Computed values

vdW-DF2 predicts that tetragonal Cs<sub>2</sub>SnBr<sub>2</sub>I<sub>4</sub> in No. 139 (remark: doubtful: it includes the strain energy of another functional's geometry) has a ΔE<sub>f</sub> of -1.45 eV atom⁻¹. DFT (LDA) predicts that trigonal SnSi<sub>5</sub>Ge<sub>6</sub> in No. 156 has a ΔE<sub>f</sub> of 0.06 eV atom⁻¹. DFT (LDA) gives In2AlAs3 in P3m1 (remark: doubtful: it includes the strain energy of another functional's geometry) a ΔE<sub>f</sub> of -0.25 eV atom⁻¹. MACE-MPA-0 (machine-learned potential) gives Mg5HgSTe3Se2 in Cm a ΔE<sub>f</sub> of -0.94 eV atom⁻¹. In experiments on TiSi (Pnma), the formation enthalpy is -145 kJ/mol, or -0.752 eV/atom (direct reaction calorimetry). DFT (LDA) predicts that orthorhombic titanium silicide (TiSi) in No. 65 (remark: doubtful: it includes the strain energy of another functional's geometry) has a ΔE<sub>f</sub> of -0.63 eV atom⁻¹. DFT-PBE gives tetragonal hafnium zirconium titanium oxide (Hf<sub>2</sub>ZrTiO<sub>8</sub>) in No. 111 a ΔE<sub>f</sub> of -3.37 eV atom⁻¹. DFT (LDA) predicts that a 2D form of Ta<sub>3</sub>CrTe<sub>4</sub>Se<sub>4</sub> (remark: not the ground state) has a ΔE<sub>f</sub> of -0.43 eV atom⁻¹. DFT-r2SCAN predicts that orthorhombic titanium niobium germanide (TiNbGe<sub>4</sub>) in No. 22 (remark: doubtful: it includes the strain energy of another functional's geometry) has a ΔE<sub>f</sub> of -0.35 eV atom⁻¹. PET-OMAD-S (machine-learned potential) gives Ti8V2C3N3 in P3m1 a ΔE<sub>f</sub> of -1.06 eV atom⁻¹. PET-OMAD-S (machine-learned potential) gives orthorhombic Nb<sub>8</sub>C<sub>5</sub>N in No. 65 a ΔE<sub>f</sub> of -0.73 eV atom⁻¹. rev-vdW-DF2 predicts that a sheet of Pt3SSe5 in Cm (1 layer) has a ΔE<sub>f</sub> of -0.29 eV atom⁻¹. DFT (LDA) predicts that In2Ga2BAlAs6 in Cm has a ΔE<sub>f</sub> of -0.16 eV atom⁻¹. MACE-MPA-0 (machine-learned potential) predicts that monoclinic tantalum niobium nitride (Ta<sub>4</sub>Nb<sub>2</sub>N<sub>3</sub>) in No. 8 has a ΔE<sub>f</sub> of -0.90 eV atom⁻¹. DFT-r2SCAN predicts that cubic Cs-Rb-Au compound Cs<sub>3</sub>RbAu<sub>4</sub> in No. 229 has a ΔE<sub>f</sub> of -0.35 eV atom⁻¹. rev-vdW-DF2 predicts that a 2D form of 2H-VTe<sub>2</sub> (1L nanosheet) has a ΔE<sub>f</sub> of -0.21 eV atom⁻¹. DFT (LDA) gives orthorhombic Co-Ni-Cu compound CoNiCu<sub>2</sub> in No. 25 (remark: doubtful: it includes the strain energy of another functional's geometry) a ΔE<sub>f</sub> of 0.10 eV atom⁻¹.